First-principles data

Q: What does PBE give for the (100) surface of HInO2 in Pmn21 (10.0 Å film)?
A: The theoretical band gap is 1.50 eV.
Experiment gives HInO2 (Pmn21) an optical gap of 3.7 eV (at an unstated temperature, by diffuse reflectance, on a powder).

Task: estimate the MACE-MPA-0 (machine-learned potential) result for a (110)-oriented Ti2RuCu surface in #123 (8.6 Å film).
Answer: surface energy σ 1.89 J m⁻²

Q: What does rev-vdW-DF2 give for a (010)-oriented film of ruthenium ditelluride (about 13 Å thick, with S for the outermost Te)?
A: The IP is 5.19 eV.

Q: What does PBE give for a (110)-oriented rock-salt zirconium carbide surface in #225 (6.6 Å film)?
A: The density of electronic states g(E) within roughly 0.2 eV on either side of the Fermi level is 0.243 states/eV per atom.

Q: What does PBEsol give for a (11-20)-oriented film of K2PtC2 (about 10 Å thick (on the ordered crystal's own axes), with Na for the outermost K)?
A: The EA is 3.00 eV.

Q: What does HSE06 give for ceria (CeO2) in Fm-3m?
A: The theoretical band gap is 3.58 eV.
As measured, CeO2 (Fm-3m) has a band gap of 3.2 eV (cubic).

Task: estimate the PBEsol result for GaVC2 in #160.
Answer: hole effective mass (harmonic mean over directions) 0.879 m0, shear modulus (VRH average) 58.02 GPa, E_Hill 156.8 GPa, elastic tensor component C11 285.4 GPa and elastic tensor component C12 146.8 GPa

Q: What does r²SCAN+D3(BJ)-ATM give for an ultrathin sheet of SnPtSe4 in #12 (2 layers)?
A: The theoretical band gap is 0.82 eV.

Task: estimate the LDA result for a (001)-oriented calcium carbide surface in #139 (9.5 Å film).
Answer: EA 4.53 eV

Q: What does r²SCAN give for neutral Li_i in B4AlNSb4 in #8 (30-atom cell, from the pure elements)?
A: The defect formation energy is 0.19 eV.

Q: What does LDA give for neutral V_Hf in TiHf2NbO8 in #12 (36-atom cell, from the pure elements) (remark: doubtful)?
A: The defect formation energy is 7.86 eV.

Q: What does RPBE give for a (010)-oriented Ba3Cd2As4 surface in #12 (7.0 Å film)?
A: The work function φ is 2.47 eV.